Computed values

PtRh₂S₄ (I4₁/amd) was studied in hybrid DFT (HSE06) (remark: doubtful: it relaxed to a cell whose proportions differ from the given one's by over 8%), where its near-Fermi-level density of states (DOS, window half-width ≈ 0.4 eV) equals 0.146 states/eV per atom.
Within MS0, W replacing Zr (W_Zr) in Ge₄HfNi₂Zr (P4mm) (1 out of 4) (remark: doubtful: it includes the strain energy of another functional's geometry) is found to have a ΔE_sub of 2.72 eV.
Within DFT-PBEsol, Ga replacing Si (Ga_Si) in monoclinic Cu₂S₃Si (Cc) (1 out of 6) is found to have a ΔE_sub of -0.08 eV.
Within DFT-PBEsol, the (101̄0) surface of AgGdMg (P6̄2m) (film 6.6 angstroms in thickness) (remark: not the ground state; doubtful: the cell's symmetry or starting geometry may have kept it from a lower structure) is found to have a net magnetic moment μ of 2.52 μ_B/atom.
AgInMgTe₃ (P1) was studied in hybrid DFT (HSE06), where its computed band-gap energy equals 1.22 eV.
Au₅Ti₃ (P4/mmm) was studied in PBEsol+SOC, where its net magnetic moment μ equals 0.11 μ_B/atom.
MoV₁₄W (Cmmm) was studied in hybrid DFT (HSE06), where its near-Fermi-level density of states (DOS, window half-width ≈ 0.4 eV) equals 1.093 states/eV per atom.
A neutral S vacancy (V_S) (site 7 of 7) in Mo₃S₇TeW (Pm) (24-site supercell, all Δμ = 0 relative to the elemental phases) was studied in MACE-MPA-0+D3(BJ) (machine-learned potential), where its formation energy E_f equals 3.14 eV.
tetradymite-type Bi₂Se₂Te was studied in DFT (r2SCAN), where its computed largest energy gap near the Fermi level equals 1.028 eV and its computed HOMO-LUMO energy gap ΔE_HL equals 1.028 eV. In the lab, Bi2Se2Te (alloy, R-3m) shows a band gap of 0.25 eV (ARPES at 10-80 K).
Within DFT-PBEsol, neutral W on the Mn site (W_Mn) in double perovskite Ca₂MnO₆W (40-site supercell, all Δμ = 0 relative to the elemental phases) (remark: not the ground state; doubtful) is found to have a formation energy E_f of 1.07 eV.
The (100) surface of AsGeNiZr (P4/nmm) (film 7.4 angstroms in thickness) was studied in hybrid DFT (HSE06), where its near-Fermi-level density of states (DOS, window half-width ≈ 0.2 eV) equals 0.547 states/eV per atom.
Within DSH, B replacing O (B_O) in pyrite-type MgO₂ (1 out of 32) (remark: doubtful: the run may have ended in a false, metastable or unconverged electronic or spin state) is found to have a computed largest energy gap near the Fermi level of 4.533 eV, a computed HOMO-LUMO energy gap ΔE_HL of 0.000 eV and a largest on-site spin moment of 0.202 μ_B. Experiment gives MgO2 (Pa-3) an optical gap of 4.41 eV (nanostructure, UV-Vis absorption).
Within hybrid DFT (HSE06), a neutral S-on-Se antisite (site 2 of 2) in Cd5S2Se3 (C2) (40-atom cell) is found to have an average nearest-neighbor outward relaxation at the defect site of -0.086 angstrom and a maximum host-atom displacement of 0.087 angstrom.
Within vdW-DF-C09, Hf₂SSe₂Te (Pm) (remark: doubtful) is found to have a near-Fermi-level density of states (DOS, window half-width ≈ 0.4 eV) of 0.120 states/eV per atom.
Pd₃Pt₃W₂ (C222) was studied in MACE-MPA-0 (machine-learned potential), where its shear sound speed (polycrystalline) equals 2.491 km s⁻¹ and its Debye temperature (elastic) equals 334.3 K.
Within DFT-PBEsol, Ir substituting for Co (11-fold site) in CaCo6As4 (P-6m2) (1 in 18) is found to have a near-Fermi-level density of states (DOS, window half-width ≈ 0.4 eV) of 0.684 states/eV per atom.
Within DFT (r2SCAN), a film, in (010) orientation, of Ir₂Ta (around 12 angstroms thick, outermost iridium swapped out for gold) is found to have a work function φ of 4.77 eV.
HfZr3Se4H8 (R3m) was studied in DFT-PBEsol, where its incompressibility equals 111 GPa.
Within DFT-PBEsol, In3AlAs2Sb2 (R3m) is found to have an incompressibility of 50 GPa.
Within HSEsol, Cu₂K₃NaP₂ (Pm) is found to have a computed largest energy gap near the Fermi level of 1.642 eV and a computed HOMO-LUMO energy gap ΔE_HL of 1.642 eV.
Ni₂ScZr (Fm3̄m) was studied in PBEsol+DMFT, where its maximum dynamically screened moment of a d shell in the paramagnetic state equals 0.083 μ_B, its maximum short-time (τ = 0) d-shell moment equals 1.034 μ_B and its QP mass enhancement equals 1.164.
Sb replacing Se (Sb_Se) in GeSeSnTe (Cm) (1 out of 9) was studied in DFT-PBEsol (remark: doubtful), where its ΔE_sub equals 0.93 eV.
Ag3Pd3InSb (Imm2) was studied in DFT (r2SCAN), where its density equals 10.40 g/cm^3, its average nearest-neighbor distance equals 2.775 angstrom, its cell parameter a equals 4.787 angstrom, its unit-cell parameter b equals 4.793 angstrom, its c lattice constant equals 12.23 angstrom and its average distance from Ag to its 10 nearest neighbors equals 2.895 angstrom.
Within SG4, the (010) surface of Al₂Ti (Pmmn) (film 9.4 angstroms in thickness) (remark: doubtful: it includes the strain energy of another functional's geometry) is found to have a surface energy σ of 1.75 J/m².
Pd₂Sc₃Zn₃ (P6̄2m) was studied in MACE-MPA-0 (machine-learned potential), where its softest optical mode frequency at q = 0 (negative if unstable) equals 63.07 1/cm.
Within r2SCAN+SOC, a Bi substitutional on Ir (site 2 of 2) in TaIr intermetallic (Pmma) (on 1 of 12 sublattice sites) is found to have a near-Fermi-level density of states (DOS, window half-width ≈ 0.4 eV) of 0.700 states/eV per atom.
Within PBEsol+DMFT, Ag₃RhSc₄ (P4/mmm) is found to have a maximum dynamically screened moment of a d shell in the paramagnetic state of 0.064 μ_B, a maximum short-time (τ = 0) d-shell moment of 1.181 μ_B and a QP mass enhancement of 1.019.
The (001) surface of O₆TaTi₂ (P4₂/mnm) (film 8.9 angstroms in thickness) was studied in BLYP, where its conduction band minimum below the vacuum level equals 3.13 eV.
Within DFT-PBEsol, Rh₂Sb (Pnma) is found to have an E_f of -0.35 eV/atom.
DyRu₂Si₂ (Fmmm) was studied in DFT-PBEsol, where its cell volume per atom equals 16.3 Å3/atom. In the lab, DyRu2Si2 (I4/mmm) shows a volume of 16.04 Å³/atom (diffraction).
Within PET-OMat-S (machine-learned potential), Ga₄HfMg₄Rh₄Zr₃ (P4̄3m) is found to have an E_f of -0.55 eV/atom.
A nanosheet of HfSeTe (C2/m) (number of layers: 1) was studied in MS0, where its conduction band minimum below the vacuum level equals 4.84 eV.